1. R-phase BiFeO3, under biaxial strain of +1% in the (10-10) plane: MS-B86bl largest atomic spin magnetic moment 3.910 μ_B; vs measured: BiFeO3 (R3c): ordered moment 3.9 μB (for Fe, give or take 0.2, including the spin that spreads onto neighbouring oxygen, at 5 K, by inelastic neutron scattering, on a single crystal)
2. YTiBr2Cl4 in No. 1: r2SCAN+D3(BJ)-ATM largest atomic spin magnetic moment 0.866 μ_B, mixing energy relative to YBrCl2 and TiBrCl2 in the P1 structure 10.89 meV atom⁻¹
3. ZrMn2O6 in No. 162, cell parameters taken from TiMn2O6: DFT (r2SCAN) largest atomic spin magnetic moment 2.539 μ_B
4. La2Mn2O3S2 in No. 139, cell parameters taken from La2Fe2O3S2: hybrid DFT (HSE06) largest atomic spin magnetic moment 4.222 μ_B
5. CuF3 in No. 12, under biaxial strain of -1.6% in the (001) plane: mTASK largest atomic spin magnetic moment 1.117 μ_B
6. PrTeF in P4/nmm: WC largest atomic spin magnetic moment 2.055 μ_B
7. Mg2NiO3 in No. 71, uniaxial strain ∥ [100]: -1.5%: r2SCAN+rVV10 largest atomic spin magnetic moment 1.634 μ_B, total energy per atom referenced to zero strain 2.105 meV atom⁻¹, uniaxial normal stress (compression negative) -4.974 GPa
8. NiPtF6 in No. 148: AM05 largest atomic spin magnetic moment 1.584 μ_B
9. Cs2MoF5 in No. 123, under biaxial strain of +1.5% in the (001) plane: r2SCANh (remark: not the ground state) largest atomic spin magnetic moment 2.577 μ_B
10. LiRuF6 in No. 149, under biaxial strain of +1% in the (11-20) plane: DFT-PBEsol largest atomic spin magnetic moment 1.717 μ_B, total energy per atom referenced to zero strain 0.436 meV atom⁻¹, avg. in-plane stress (+ = tension) 0.561 GPa
11. Cu2WBr6 in R-3: HSEsol largest atomic spin magnetic moment 1.547 μ_B
12. GdGa3O6 in No. 146, uniaxial strain ∥ [0001]: +1.2%: DFT-PBEsol largest atomic spin magnetic moment 6.832 μ_B, total energy per atom referenced to zero strain 0.924 meV atom⁻¹, uniaxial normal stress (compression negative) 2.304 GPa
13. Na2RuI6 in No. 148: rVV10+SOC largest atomic spin magnetic moment 1.114 μ_B, magnitude of the largest atomic orbital magnetic moment 0.249 μ_B
14. MnZnP2O7 in C2: PBEsol+U largest atomic spin magnetic moment 4.651 μ_B
15. FeCo in Amm2: AM05 (remark: doubtful: the cells may be in different spin or electronic states, so their differences needn't come from the stated change) largest atomic spin magnetic moment 0.001 μ_B; vs measured: Fe0.5Co0.5 (B2, Pm-3m): ordered moment 3 μB (for Fe, ordered alloy, approximate value, polarised neutron diffraction)
16. MoS2 in No. 166, cell parameters taken from HfS2: HISS largest atomic spin magnetic moment 2.018 μ_B
17. SrVF6 in R-3m: hybrid DFT (HSE06) largest atomic spin magnetic moment 0.836 μ_B
18. RbCrS2 in R3m: HLE16 largest atomic spin magnetic moment 3.704 μ_B
19. Mg5VO6 in No. 12: vdW-DF2 largest atomic spin magnetic moment 2.580 μ_B
20. AgCuF6 in No. 148, (11-20) biaxial strain, ε∥ = +2.4%, ε⊥ = 0: AM05 (remark: doubtful: a missing or small moment may come from starting with too little spin, or none) largest atomic spin magnetic moment 0.000 μ_B
21. KFeO3 in No. 146: BEEF-vdW largest atomic spin magnetic moment 2.267 μ_B
22. K3La2TbS6 in C2/m: LDA+U largest atomic spin magnetic moment 5.904 μ_B
23. NbAg2Cu in No. 123, cell parameters taken from NbRu2Cu: DFT (LDA) largest atomic spin magnetic moment 0.000 μ_B
24. GdTlS2 in No. 166: DFT-PBEsol largest atomic spin magnetic moment 6.922 μ_B